Calculated properties

Calculations on TiCrSiN [R3m] ((0001) in-plane biaxial strain of -1%) with PBEsol yield a near-Fermi-level density of states (DOS, window half-width ≈ 0.2 eV) of 0.952 states/eV per atom, a ⟨v_F⟩ of 2.232 10⁵ m/s, a spin polarization near the Fermi level of -7.93 %, a largest atomic spin magnetic moment of 0.390 Bohr magnetons, a strain energy of 2.386 meV/atom and an average in-plane stress (σ_xx + σ_yy)/2 (tensile > 0) of -2.884 GPa. Calculations on WTaS₄ [P6̄m2] with LDA yield a near-Fermi-level density of states (DOS, window half-width ≈ 0.2 eV) of 0.381 states/eV per atom. Calculations on Pt₃ZrSi₃Ge [Pm] (at 8 GPa) with PBEsol yield a near-Fermi-level density of states (DOS, window half-width ≈ 0.2 eV) of 0.400 states/eV per atom. Calculations on Cd₂Si₂As₃Br₃ [Cm] with r²SCAN+rVV10 yield a near-Fermi-level density of states (DOS, window half-width ≈ 0.2 eV) of 0.138 states/eV per atom. Calculations on Hf3V3Al6C10 [P-3m1] with PET-OMat-S (machine-learned potential) yield a formation energy per atom of -0.40 eV atom⁻¹. When AlTaO4 (C2/m) is measured, the volume is 11.73 Å³/atom (diffraction). With MACE-MPA-0 (machine-learned potential), we obtain for AlTaO4 [Cmc21] a volume per atom of 12.2 A^3/atom. Calculations on FeNi2RuSi4 [Pm] (at 6 GPa) with MACE-MPA-0 (machine-learned potential) yield a volume per atom of 12.1 A^3/atom. Calculations on ZnHgCdTe₃ [P3m1] with PBE yield a Voigt–Reuss–Hill shear modulus of 14.60 GPa, a Hill-averaged Young's modulus of 38.70 GPa, an elastic stiffness c11 of 58.30 GPa, an elastic stiffness c12 of 26.84 GPa, an elastic stiffness c13 of 23.70 GPa and an elastic stiffness c33 of 67.91 GPa. Calculations on ZnPbTe₂ [P3m1] with rVV10 yield an electron effective mass m* of 0.29 m₀. Calculations on Ta3VC4 [P21/m] (+1% biaxial strain in the (001) plane) with PBEsol yield a longest C bond length in the first coordination shell of 2.258 angstrom and an out-of-plane strain normal to (001) of -0.682 %. With vdW-DF-cx, we obtain for Ba3ZrTi2O9 [Cmmm] a volume per atom of 13.4 A^3/atom. With MACE-MPA-0 (machine-learned potential), we obtain for CoRu₂Hf₃As₃ [Amm2] ((001) plane strained biaxially by +1.5%, remaining dimensions unchanged) a strain energy of 10.11 meV/atom and an average in-plane stress (σ_xx + σ_yy)/2 (tensile > 0) of 6.476 GPa. With revPBE, we obtain for VTaO₄ [Cmmm] (spin-restricted) (remark: doubtful: it includes the strain energy of another functional's geometry) an energy relative to the ferromagnetically initialized configuration of 660.7 meV per V atom. Experiment gives Ta2O5 (Pmmm) a volume of 12.73 Å³/atom (diffraction). With RPBE, we obtain for tantalum(V) oxide [Cmmm] (Cmmm symmetry prior to relaxation) a volume per atom of 14.4 A^3/atom. With PET-OMAD-S (machine-learned potential), we obtain for TaSbO5 [Cmmm] a Voigt–Reuss–Hill shear modulus of 55.49 GPa, a Hill-averaged Young's modulus of 145.9 GPa, a Poisson's ratio (Hill) of 0.315, a polycrystalline longitudinal sound velocity of 6.481 km/s, a transverse acoustic velocity v_T in polycrystalline form of 3.369 km/s and a Debye temperature Θ_D from the average sound velocity of 423.9 K. Calculations on Ti2HfCN2 [I4/mmm] with r²SCAN yield a near-Fermi-level density of states (DOS, window half-width ≈ 0.2 eV) of 0.364 states/eV per atom. With r²SCAN, we obtain for PbZnS2 [P3m1] (remark: doubtful) a c-axis length of 7.964 angstrom. Calculations on Sr2PdO3 [Immm] with MACE-MPA-0 (machine-learned potential) (remark: without LO-TO splitting) yield a top zone-centre optical mode of 522 cm-1. Calculations on SnAgNi₂ [Fm3̄m] with MACE-MPA-0 (machine-learned potential) yield a wavenumber of the lowest-lying optical phonon at the Brillouin zone centre (negative if imaginary) of 129.8 cm-1. With GFN1-xTB (tight binding), we obtain for W₃TaSe₈ [Pmm2] ((010) in-plane biaxial strain of +3%) a volume per atom of 19.5 A^3/atom. Measurements on unstrained Fe (Im-3m) find a band gap of 0 eV (a metal, no gap). Calculations on Fe [I4/mmm] (+1.6% uniaxial strain along [100]) with PBE yield a calculated bandgap energy of 0.00 eV. With LAK, we obtain for HfTaC2 [R-3m] a near-Fermi-level density of states (DOS, window half-width ≈ 0.2 eV) of 0.249 states/eV per atom and a ⟨v_F⟩ of 8.391 10⁵ m/s. With LAK, we obtain for Ba4PdO6 [R-3c] (+0.8% biaxial strain in the (10-10) plane) a volume per atom of 18.3 A^3/atom. Calculations on MoSSe [P6₃mc] with PBE+D3(BJ) yield a theoretical density of 6.217 g/cm^3, a mean NN distance of 2.444 angstrom, a unit-cell parameter a of 3.212 angstrom, a c-axis length of 12.38 angstrom and an average distance from the Mo site to its 6 nearest neighbors of 2.464 angstrom.